DFT results

| formula | space group | system | method | remark | work function [eV] | experimental value |
|---|---|---|---|---|---|---|
| Sr2CuO2I2 | #139 | 2D slab, 2 monolayers | LDA | - | 6.3 | - |
| (11-20) β-molybdenum diboride surface | - | 4.5 Å thick | PBEsol | - | 5.0 | - |
| MnP-type PtGe | Pnma | (100) surface, 8.7 Å film | LDA | - | 5.0 | - |
| (11-20) ordered PbS0.6Te0.4 surface | #166 | 6.5 Å thick | PBEsol | - | 4.3 | - |
| (0001) hcp zirconium surface | - | 10.2 Å thick | PBE | - | 4.2 | Zr (P63/mmc): work function = 4 eV |
| (10-10) TiPdGe surface | #189 | 13.2 Å thick | PBE | - | 4.3 | - |
| HfWO4 | - | (010)-oriented slab, film thickness ca. 10 Å, Miller indices {110} in the underlying tetragonal lattice, S substitution at the outermost O positions | WC | - | 4.2 | - |
| Fe (iron) | #225 | (111)-oriented surface, 7.9 Å thick | PBEsol | doubtful | 5.3 | Fe (Im-3m): work function = 4.81 eV ((111) face) |
| Ti2Ni2GeSi | Pmn21 | (100) surface, 7.3 Å film | PBE | - | 4.1 | - |
| Mo (molybdenum) | - | (111)-oriented slab, ~8 Å thick, outermost Mo replaced by Fe | AM05 | - | 4.3 | - |
| (110) Hf2ZrTi2N5 surface | #139 | 6.6 Å thick | PW91 | - | 2.2 | - |
| (001) GdFeO3-type SRO surface | - | 8.3 Å thick | PBE | - | 4.6 | SrRuO3 (perovskite, Pnma): work function = 5.2 eV |